Simulation summary

1. Al2InGaO6 (P-3m1), +1.6% biaxial strain in the (0001) plane: MACE-MPA-0 (machine-learned potential) elastic strain energy 5.809 meV per atom, average in-plane normal stress (+ tensile, − compressive) 5.344 GPa
2. Ti5C2N3 (C2/m), biaxial ε_∥ = +1%, (001) plane: PBE cell volume per atom 10 Å3/atom
3. ordered Sn0.5Si0.5O2 (Ima2): SCAN effective mass of electrons 0.72 m0
4. LaPtSn (F-43m): SCAN (remark: doubtful: it includes the strain energy of another functional's geometry) formation energy -1.1 eV/atom
5. ordered Ge0.375Si0.625 (Cm): PET-OMat-S (machine-learned potential) softest optical mode frequency at q = 0 (negative if unstable) 78.09 cm⁻¹
6. B2NP (C2/m): PET-OMat-S (machine-learned potential) (remark: doubtful: it includes the strain energy of another functional's geometry) formation energy -0.3 eV/atom
7. SiO2 (C2), biaxial ε_∥ = -1%, (001) plane: PET-OMAD-S (machine-learned potential) cell volume per atom 17 Å3/atom [experiment: unstrained SiO2 (P3221): volume 12.56 Å³/atom (diffraction)]
8. ordered GeS0.5Se0.25Te0.25 (Pm), biaxial ε_∥ = +1%, (001) plane: LDA effective mass of electrons 0.23 m0